Calculated properties

Within GFN1-xTB (tight binding), rock-salt PbSe (Fm-3m) (+1.5% biaxial strain in the (001) plane) is found to have an energy relative to the unstrained cell of 10.12 meV/atom and a mean in-plane stress, positive in tension of 4.006 GPa.
Within DFT (PBEsol), gray tin (tin) (at 2 GPa) is found to have a Poisson's ratio (Hill average) of 0.314, a longitudinal speed of sound in a polycrystal of 3.700 km/s, a transverse speed of sound in a polycrystal of 1.927 km/s and an elastic Debye temperature of 199.1 K. When Sn (I41/amd) at ambient pressure is measured, the Poisson's ratio is 0.33 (293 K, annealed), the longitudinal speed of sound is 3320 m/s (298 K, rolled) and the transverse speed of sound is 1600 m/s, or 1.6 km/s (polycrystal). When Sn (gray, Fd-3m) at ambient pressure is measured, the Debye temperature is 210 K (calorimetric, low-temperature limit).
Within GLLB-SC, trigonal ordered In₀.₅Al₀.₅P (#156) (+1.6% biaxial strain in (0001), no Poisson relaxation) is found to have a mean electron mass of 0.21 electron masses.
brucite MgH2O2 (P-3m1) was studied in PBE+D3(BJ), where its elastic constant C33 equals 78.48 GPa, its elastic constant C44 equals 29.83 GPa and its Poisson's ratio (Hill average) equals 0.198. As measured, MgH2O2 (P-3m1) has a C33 of 46.3 GPa (brucite, trigonal, single crystal, 300 K, Brillouin scattering) and a C44 of 21.7 GPa (brucite, trigonal, single crystal, 300 K, Brillouin scattering).
zinc blende ZnTe (-1.2% (001) biaxial strain) was studied in LAK, where its mean electron mass equals 0.12 electron masses. In the lab, unstrained ZnTe (cubic, F-43m) shows an electron mass of 0.122 m_e.
tetragonal ordered CaSe₀.₅S₀.₅ (#123) was studied in DFT (PBE) (remark: doubtful: it includes the strain energy of another functional's geometry), where its energy of mixing from CaS and CaSe in the Fm-3m structure equals 16.59 meV/atom.
Within DFT (PBEsol), antiperovskite Ca₃NBi (#221) (fixed Ca₃NSb cell) is found to have a mean distance to the nearest neighbour of 2.605 Å and a mean distance from the Bi site to its 12 nearest neighbours of 3.402 Å.
hcp osmium (at 1.5 GPa) was studied in DFT (r2SCAN), where its volume equals 14.0 Å³ per atom. Measurements on Os (P63/mmc) at ambient pressure find a volume of 13.98 Å³/atom (diffraction).